Simulation summary

crystal & space group & case & theory & remark & result & expt. \\
\hline
24R-silicon carbide & - & +1.5% (0001) biaxial strain & GFN1-xTB (tight binding) & - & orientationally averaged effective hole mass (harmonic average) 0.764 m₀ & unstrained SiC (alpha, wurtzite, P63mc): hole mass = 1 m_e (300 K) \\
2H-zinc selenide & - & - & DFT (PBEsol) & without LO-TO splitting & highest optical phonon frequency at Γ 214 cm^-1 & ZnSe (zincblende, F-43m): highest zone-centre phonon = 207 cm⁻¹ (Raman scattering) \\
tetragonal Fe3Mn & P4/mmm, #123 & - & AM05 & doubtful: it includes the strain energy of another functional's geometry & formation energy per atom 0.05 eV per atom & - \\
tetragonal Ni3CoGe2Si2 & P4mm, #99 & -0.8% uniaxial strain parallel to [001] & DFT-LDA & - & calculated E_g 0.00 eV & - \\
orthorhombic Sn2CaBaO6 & Imm2, #44 & - & rigid-ion Morse (force field) & - & cell volume per atom 13.4 Å^3/atom & - \\
cubic vanadium nitride & - & in the VC lattice & DFT-LDA & - & Fermi-level density of states 0.870 states/eV per atom; Fermi velocity averaged over the Fermi surface 4.523 10⁵ m/s & - \\
monoclinic WHfN & Cm, #8 & - & vdW-DF-C09 & - & formation energy per atom -1.07 eV per atom & - \\
Heusler Pd2MnSb & Fm-3m, #225 & - & r²SCAN+rVV10 & - & total magnetic moment per atom 1.12 μB/atom & saturation moment per atom = 1.1 μB (L2_1 Heusler) \\
trigonal Hg3S2Te & P3m1, #156 & in the Cd3S2Te lattice & DFT (PBEsol) & - & average nearest-neighbor distance 2.569 Å; average Hg-site bond length (4 nearest neighbors) 2.627 Å & - \\
monoclinic Zn2Cd4Se3Te3 & Cm, #8 & - & HSE06@PBE & - & calculated E_g 1.17 eV & - \\
rhombohedral Pt4S7Te & R3m, #160 & - & MACE-MPA-0 (machine-learned potential) & - & cell volume per atom 21.8 Å^3/atom & - \\
ilmenite cadmium titanate & - & +1% (0001) biaxial strain & DFT-LDA & - & cell volume per atom 11.6 Å^3/atom & unstrained CdTiO3 (R-3): volume = 11.85 Å³/atom (diffraction) \\